Calculated properties

MACE-MPA-0+D3(BJ) (machine-learned potential) gives chalcopyrite silver aluminum telluride an atomic volume of 30.2 Å³ per atom. In the lab, AgAlTe2 (I-42d) shows a volume of 29.31 Å³/atom (diffraction).

BEEF-vdW predicts that Cd1 Pb1 Sn2 Te4 in P2/m has a formation energy per atom of -0.32 eV per atom.

PET-OMat-S (machine-learned potential) gives As3 Ga2 In4 P3 in P3m1 (at p = 1 GPa) (remark: without LO-TO splitting) a highest optical phonon frequency at Γ of 346 1/cm.

vdW-DF2 predicts that Au1 Ba1 Ga2 Zn1 in Imm2 has a density of states within about 0.2 eV of the Fermi energy of 0.537 states/eV per atom.